DFT results

compound	symmetry	case	lab value	functional	remark	formation energy [eV per atom]
TaWCSi	C2/m	-	-	GGA-PBEsol	-	-0.22
HfZr2TiN4	Imma	Imma chemical order, 62% hetero-pairs	-	DFT-LDA	doubtful: it includes the strain energy of another functional's geometry	-2.13
Mg2CdHg3O6	P3m1	-	-	GGA-PBEsol	doubtful: it includes the strain energy of another functional's geometry	-1.14
stannite Cu2ZnSnS4	-	-	Cu2ZnSnS4 (I-4): formation enthalpy -467.6 kJ/mol, or -0.6058 eV/atom	r²SCAN	-	-0.58